Nb4Sn4BiSb3 (No. 107) by PBEsol => D(E) averaged from about 0.4 eV below to about 0.4 eV above E_F 0.330 states/eV per atom
Pt2NiGa (No. 123) by PBEsol+DMFT => maximum dynamically screened moment of a d shell in the paramagnetic state 0.351 Bohr magnetons, maximum short-time (τ = 0) d-shell moment 1.043 Bohr magnetons, quasiparticle mass enhancement 1.769
La2AsSe (P4/mmm) by PET-OMat-S (machine-learned potential) => cell volume per atom 29 Å³ per atom
Hg3Cu7 (No. 12), -1.5% uniaxial strain parallel to [001] by PET-OMAD-S (machine-learned potential) => cell volume per atom 14 Å³ per atom
MgYPd4SnPb (No. 12) by r2SCAN => lattice parameter along the a axis 15.73 Å, b 4.684 Å, c-axis length 8.178 Å, density 9.663 g/cm^3, mean distance to the closest neighbouring atom 2.777 Å, conventional unit cell angle β 99.55 deg
InGa4AlN6 (No. 143), -1% uniaxial strain parallel to [0001] by WC => calculated smallest direct gap 1.740 eV
4H(a)-tantalum(IV) selenide by r2SCAN+D3(BJ) => lattice parameter along the a axis 3.451 Å, c-axis length 25.69 Å, density 8.495 g/cm^3, mean distance to the closest neighbouring atom 2.593 Å, minimum first-shell distance around Se 2.591 Å, d_max from Se to its first coordination shell 2.595 Å; vs experimental value: a = 3.43, c = 25.55 Å (4H(a)), density 8.665 g/cm³ (4Ha)
Ga2AlSb2P (Imm2) by PBEsol => cell volume per atom 26 Å³ per atom
Ti3NiRh2 (P4/mmm) by r2SCAN => cell volume per atom 14 Å³ per atom
FrAg3S2 (P-3m1) by PBEsol => hole eff. mass (directional harmonic avg.) 0.553 m₀, Voigt–Reuss–Hill shear modulus 7.49 GPa, E_Hill 18.83 GPa, elastic stiffness constant C11 34.53 GPa, elastic stiffness constant C12 12.83 GPa
TiNb2Ru4Al (R3m), R3m order with 25% unlike pairs by SevenNet-l3i5 (machine-learned potential) => polycrystalline transverse sound velocity 2.253 km/s, elastic Debye temperature θ_D 307.2 K
Fe2N (P-3m1) by SCAN => D(E) averaged from about 0.2 eV below to about 0.2 eV above E_F 0.691 states/eV per atom, average Fermi velocity 3.486 10⁵ m/s, near-E_F spin polarization -18.86 %, largest single-site spin moment (m_max) 2.334 Bohr magnetons; vs experimental value: Fe2N (Pbcn): ordered moment 0.06 μB (for Fe, average moment per Fe)
Nb2MnFeIr2Al2 (No. 115), +1.5% (001) biaxial strain, out-of-plane dimension fixed by r2SCAN => magnetization M 0.6 μB/atom
Cu3POSe3 (No. 8) by LDA (remark: doubtful: it includes the strain energy of another functional's geometry) => ΔE_f -0.4 eV atom⁻¹
CsRb2CdF5 (Immm) by r2SCAN => cell volume per atom 21 Å³ per atom
K2CdTiO4 (No. 82), +3.38% shear, axes [001] and [110] by MACE-MPA-0+D3(BJ) (machine-learned potential) => strain energy 1.514 meV per atom, shearing stress 0.802 GPa
TiSnPtSe6 (No. 156), +2% uniaxial strain parallel to [1-100] by LDA => cell volume per atom 22 Å³ per atom
AgCd2GaSe4 (Cm), +1% biaxial strain in the (010) plane by BLYP => cell volume per atom 30 Å³ per atom
KAl2TaO6 (R-3) by HSE06 => calculated smallest direct gap 6.060 eV
PdCu (No. 166), under an applied pressure of 6 GPa by LDA => cell volume per atom 12 Å³ per atom; vs experimental value: PdCu (Pm-3m) at ambient pressure: volume 13.34 Å³/atom (diffraction)
CuAs2O6 (No. 2), -2.4% axial strain along [010] at fixed cross-section by rev-vdW-DF2 => largest single-site spin moment (m_max) 0.568 Bohr magnetons, strain energy 4.903 meV per atom, uniaxial stress (tension positive) -4.471 GPa
YRuPt (No. 74) by PET-OMat-S (machine-learned potential) => ΔE_f -0.7 eV atom⁻¹
Ba4ZrSn2RuO12 (R-3m) by HSE06 => largest single-site spin moment (m_max) 1.559 Bohr magnetons
In2Zn2O5 (P-3m1) by HSE06 => calculated smallest direct gap 2.568 eV